Calculated properties

Within r2SCAN meta-GGA, cubic ZrCuF$_6$ is found to have a D$_{calc}$ of 3.455 g/cm^3, a lattice parameter along the a axis of 8.024 Å and a Cu-site bond length averaged over the 6 nearest neighbours of 1.999 Å. In the lab, unstrained UAl2 (Fd-3m) shows a density of 8.14 g/cm³ (298 K). Within GGA-PBEsol, C15 uranium dialuminide (+0.8% uniaxial strain along [001]) is found to have a D$_{calc}$ of 8.736 g/cm^3, a mean nearest-neighbour (NN) spacing of 2.845 Å, a shortest Al–X distance (X in the first shell) of 2.689 Å, a d$_{max}$ from Al to its first coordination shell of 2.701 Å and a mean transverse strain ε$_{trans}$ of -0.098 %. In experiments on CaH2 (Pnma), the density is 1.9 g/cm³ (298 K) and a = 5.995, b = 3.598, c = 6.806 Å (293 K, diffraction, on the paper's own axes). cotunnite-type CaH2 (Pnma) was studied in r2SCAN meta-GGA, where its D$_{calc}$ equals 1.968 g/cm^3, its mean nearest-neighbour (NN) spacing equals 2.290 Å, its lattice parameter along the a axis equals 5.895 Å, its cell length b equals 3.559 Å, its lattice constant c equals 6.772 Å and its shortest Ca nearest-neighbor distance equals 2.241 Å. When Li2PtF6 (Na2SnF6 type, P21/c) is measured, the density is 5.33 g/cm³ (direct density measurement). lithium hexafluoroplatinate(IV) (Li$_2$PtF$_6$) (Fm$\bar{3}$m, no. 225) was studied in HSE06 hybrid DFT, where its D$_{calc}$ equals 4.522 g/cm^3, its mean nearest-neighbour (NN) spacing equals 2.111 Å, its lattice parameter along the a axis equals 7.799 Å and its mean distance between the F site and its first-shell neighbors equals 1.926 Å. Al$_4$GaN$_5$ (I$\bar{4}$m2, no. 119) was studied in r2SCAN meta-GGA, where its D$_{calc}$ equals 3.877 g/cm^3, its mean nearest-neighbour (NN) spacing equals 1.896 Å, its lattice parameter along the a axis equals 3.110 Å, its lattice constant c equals 21.94 Å and its Al-site bond length averaged over the 4 nearest neighbours equals 1.893 Å. CrMn$_2$Ir$_3$ (Amm2, no. 38) was studied in r2SCAN meta-GGA (remark: doubtful: a missing or small moment may come from starting with too little spin, or none), where its D$_{calc}$ equals 16.28 g/cm^3, its mean nearest-neighbour (NN) spacing equals 2.557 Å, its lattice parameter along the a axis equals 4.135 Å, its cell length b equals 2.657 Å, its lattice constant c equals 13.72 Å and its Mn-site bond length averaged over the 12 nearest neighbours equals 2.605 Å. Po$_3$Sb$_2$ (R$\bar{3}$m, no. 166) was studied in r2SCAN+D3(BJ), where its D$_{calc}$ equals 8.393 g/cm^3, its mean nearest-neighbour (NN) spacing equals 3.123 Å, its lattice parameter along the a axis equals 4.398 Å, its lattice constant c equals 30.85 Å and its Sb-site bond length averaged over the 6 nearest neighbours equals 3.166 Å. Within GGA-PBEsol, Zr$_5$Au$_3$ (P4/mmm, no. 123) is found to have a D$_{calc}$ of 10.78 g/cm^3, a mean nearest-neighbour (NN) spacing of 2.929 Å, a lattice parameter along the a axis of 3.271 Å, a lattice constant c of 15.06 Å and a Zr-site bond length averaged over the 12 nearest neighbours of 3.095 Å. W$_3$S$_5$Se (P3m1, no. 156) was studied in r2SCAN+D3(BJ), where its D$_{calc}$ equals 7.949 g/cm^3, its mean nearest-neighbour (NN) spacing equals 2.420 Å, its lattice parameter along the a axis equals 3.192 Å, its lattice constant c equals 18.73 Å and its W-site bond length averaged over the 6 nearest neighbours equals 2.426 Å. Within r2SCAN meta-GGA, HfTiZn$_4$Al$_6$ (I$\bar{4}$2m, no. 121) is found to have a D$_{calc}$ of 5.365 g/cm^3, a mean nearest-neighbour (NN) spacing of 2.594 Å, a lattice parameter along the a axis of 5.549 Å, a lattice constant c of 13.06 Å and a Zn-site bond length averaged over the 9 nearest neighbours of 2.732 Å. LuFeSi (Pnma) was studied in r2SCAN meta-GGA, where its D$_{calc}$ equals 9.217 g/cm^3, its mean nearest-neighbour (NN) spacing equals 2.481 Å, its lattice parameter along the a axis equals 6.710 Å, its cell length b equals 4.107 Å, its lattice constant c equals 6.770 Å and its Lu-site bond length averaged over the 16 nearest neighbours equals 3.047 Å. CoWS2Se2 (P-3m1) was studied in r2SCAN+rVV10, where its D$_{calc}$ equals 7.339 g/cm^3, its mean nearest-neighbour (NN) spacing equals 2.392 Å, its lattice parameter along the a axis equals 3.324 Å, its lattice constant c equals 10.99 Å and its Co-site bond length averaged over the 6 nearest neighbours equals 2.239 Å.